DFT results

IrCuNiAl3 in P4mm | LDA (VWN) | theoretical E_gap: 0.00 eV
WMoGe2Si2 in Amm2, +3% isotropic strain within the (001) plane | DFT-r2SCAN | longest Ge bond length in the first coordination shell: 2.749 angstrom | ε⊥ (normal to the (001) plane): -1.015 %
cesium thallium trichloride in Fm-3m, +2% axial strain along [110] at fixed cross-section | DFT-r2SCAN (remark: doubtful) | conduction-band effective mass: 0.32 m_0
Al2PSb in P3m1 | r2SCAN+D4 | V/N: 24.5 Å³/atom
MgZn2O3 in P63mc | PBE0@PBE | theoretical E_gap: 3.95 eV [measured: MgZn2O3 (alloy, P63mc): band gap 3.99 eV (film, optical transmission)]
LuFe4P12 in Im-3 | PET-OMat-S (machine-learned potential) | VRH shear modulus G: 116.5 GPa | Young's modulus E in the Hill approximation: 278.1 GPa | second-order elastic constant C11: 312.8 GPa | second-order elastic constant C12: 70.93 GPa | second-order elastic constant C44: 113.5 GPa | VRH Poisson's ratio: 0.194
titanium aluminium carbide 312 in P63/mmc, +3% axial strain along [11-20] at fixed cross-section | DFT-PBE | electronic DOS in a window of about ±0.4 eV centered on the Fermi energy: 0.330 states/eV per atom | E(ε) − E(0): 11.74 meV/atom | uniaxial stress σ (positive in tension): 9.617 GPa
pyrite-type ruthenium ditelluride | DFT-r2SCAN | theoretical minimum direct energy gap: 0.513 eV
Ti3Co3Ge2Si in P-6, 12 GPa | DFT-PBE | electronic DOS in a window of about ±0.2 eV centered on the Fermi energy: 0.707 states/eV per atom
Ga4SbAs3 in P-43m, using the In4SbAs3 cell parameters | GFN1-xTB (tight binding) | VRH shear modulus G: 19.19 GPa | Young's modulus E in the Hill approximation: 45.73 GPa | second-order elastic constant C11: 46.06 GPa | second-order elastic constant C12: 14.04 GPa | second-order elastic constant C44: 21.66 GPa | VRH Poisson's ratio: 0.192
Li2GeWO6 in P4/m | DFT-PBEsol | density ρ: 6.027 g/cm3 | nearest-neighbor distance averaged over all atoms: 1.976 angstrom | unit-cell edge length a: 5.162 angstrom | cell length c: 3.787 angstrom | average distance from the Ge site to its 6 nearest neighbors: 1.894 angstrom
GeScSbTe4 in R3m, +1.6% isotropic strain within the (0001) plane | rev-vdW-DF2 | V/N: 30.5 Å³/atom
GeSiO4 in Cmmm, +1.2% uniaxial strain parallel to [001] | MACE-MPA-0 (machine-learned potential) | lowest optical-branch frequency at the BZ center (negative for an imaginary mode): 194.7 1/cm
Cu2InAlO4 in C2/m | HSEsol | theoretical minimum direct energy gap: 2.668 eV
nickel disilicide in Fm-3m, -1.5% isotropic strain within the (111) plane | DFT-PBEsol | electronic density of states at the Fermi level N(EF): 0.296 states/eV per atom | average Fermi velocity: 6.204 10⁵ m/s | E(ε) − E(0): 5.439 meV/atom | mean in-plane stress (negative in compression): -4.450 GPa
B2 IrAl, 6 GPa | DFT-r2SCAN | V/N: 13.1 Å³/atom